KTiO2 (potassium titanium oxide) (R-3m, no. 166) by GGA-PBE -> density 3.85 g/cc, decomposition energy (negative if stable) 144 meV/atom, crystal binding energy relative to isolated atoms 5.41 eV per atom, DOS at E_F 0.32 per eV per atom
cation-initiated InAs on AlGa3Sb4 under −1% strain by GGA-PBEsol -> magnitude of the barrier-layer strain ε_b 0.406 %
BeGaAlTe4 (beryllium gallium aluminum telluride) (I-4, no. 82), (102) facet, against: TiO2 by band alignment in G0W0 (on r2SCAN's bands) -> G₀W₀ VBO for holes coming from rutile TiO2 -1.85 eV, lower of the G0W0 electron and hole injection barriers from rutile TiO2 -1.85 eV
GaAs, doped with 10^18.45 cm⁻³ Be, grown at 830 °C with anion share 0.33 by our DFT code (r2SCAN) (remark: an upper limit) -> base-10 logarithm of the compensating charge per cubic centimeter 12
Sr-In-Bi compound SrIn2Bi2 (P6_3/mmc, no. 194) by r2SCAN+rVV10 -> total magnetic moment per atom 0.00 μB per atom
Cu: the Cu(111) surface with 1 F and 2 S added, structure 806e8f by our DFT code (PBEsol) -> energy relative to the initial configuration 0.74 eV
PdS6Cl2 (P2_1/c, no. 14) by vdW-DF3-opt2 -> total magnetic moment per atom 0.00 μB per atom
Ti5Te4 (titanium telluride) (I4/m, no. 87), (110) facet by RPBE -> hydrogen adsorption energy calculated with the RPBE functional -0.47 eV
ZrGeTe (P4/nmm) by r²SCAN -> decomposition energy (negative if stable) -49 meV/atom, DOS at E_F 0.22 per eV per atom
CsBaInSe3 (cesium barium indium selenide) (Cmcm, no. 63) by r2SCAN+rVV10 -> E_f -1.50 eV per atom
TbAl2Si2 (terbium aluminum silicide) (P-3m1, no. 164) by r²SCAN -> mean atomic volume 20.0 Å³/atom; vs experiment: volume = 20.00 Å³/atom (diffraction)
Sr2SbI (R-3m, no. 166) by HSE -> calculated bandgap 1.73 eV
K3SbO4 (P2/c), interstitial O by r²SCAN -> O–host binding energy for a single guest atom -0.15 eV, relaxation volume of one O interstitial 13.4 Å3, M_tot(host cell + one O atom) − M_tot(host cell) 0.00 μB
4H polytype of SiC containing 10^17 Al dopant atoms/cm³ after growth at 1500 °C with anion share 1 by VASP (PBEsol with hybrid band edges) (remark: an upper limit) -> base-10 logarithm of the compensating charge per cubic centimeter 12
Na2BeF4 (sodium beryllium fluoride) (Fddd, no. 70), ion: Na, by: vacancy, directions: 3 by r2SCAN (on a learned potential's structures, which DFT didn't relax again where its forces were small, with any size correction from that potential's own relaxations) -> 3D Na vacancy migration barrier 0.84 eV
NaReN2 (sodium rhenium nitride) (R3m, no. 160) by HSE -> calculated direct gap E_g^dir 2.69 eV
PbFCl-type CaHCl (P4/nmm, no. 129) by HSE -> calculated bandgap 4.97 eV
IrSeI (P63mc) by vdW-DF3-opt2 -> E_f -0.10 eV per atom
RbBa3(N3)Te3 (P2_1/c, no. 14) by r²SCAN -> mean atomic volume 35.7 Å³/atom
cubic BaZrO3 (Pm-3m, no. 221) by r2SCAN+rVV10 -> density 6.23 g/cc, decomposition energy (negative if stable) -73 meV/atom, crystal binding energy relative to isolated atoms 7.02 eV per atom; vs experiment: density = 6.26 g/cm³ (cubic, theoretical density)
BaCu (Cmcm) by r²SCAN -> density 4.71 g/cc, decomposition energy (negative if stable) 52 meV/atom, crystal binding energy relative to isolated atoms 2.95 eV per atom, DOS at E_F 0.69 per eV per atom
o-MoRuP by r²SCAN -> density 9.36 g/cc, decomposition energy (negative if stable) -40 meV/atom, crystal binding energy relative to isolated atoms 5.67 eV per atom, DOS at E_F 0.41 per eV per atom
RbKPtGe (rubidium potassium platinum germanide) (P3m1, no. 156) by r2SCAN+rVV10 -> density 4.84 g/cc, decomposition energy (negative if stable) 36 meV/atom, crystal binding energy relative to isolated atoms 3.28 eV per atom, DOS at E_F 0.31 per eV per atom
defect chalcopyrite CdAl2S4 (I-4) by GGA-PBEsol -> E_f -0.97 eV per atom
WS2, doped with 10^20.35 cm⁻³ Ta, grown at 700 °C with anion share 0.1 by VASP (PBEsol) (remark: an upper limit) -> base-10 logarithm of the compensating charge per cubic centimeter 12
C in Al25Ga5In6N36 by VASP (PBE+U) -> level position in the gap, E_t − E_VBM 1.316 eV, log10 of the capture coefficient for holes -9.74 cm³/s, DLTS peak temp. 676 K, radiative electron capture coefficient 0.293 10⁻¹³ cm³/s
NiPtGe (nickel platinum germanide) (Pnma, no. 62), compare: structure by PBEsol against the same structure -> PBEsol energy above the lower-energy polymorph reported for this attempt 25 meV/atom
CH3|Ge2|Br at +1.2% strain with 6×10¹² holes per cm² by r²SCAN -> Stark shift of the band gap -34 meV
CeZrSb (cerium zirconium antimonide) (I4/mmm, no. 139) by GGA-PBEsol -> f-electron excitation energy to the unoccupied bands in the Hubbard-I approximation 1.6 eV
(130) Cs4LiSiO4 surface (I-4, no. 82) by GGA-PBE -> specific surface energy 0.04 J/m^2
InTiSeBr5 (P2, no. 3) by r2SCAN+rVV10 -> total magnetic moment per atom 0.00 μB per atom
(010) SrBe2Si2O7 surface (Pmn2_1, no. 31) by r²SCAN -> ionization potential (IP) 6.65 eV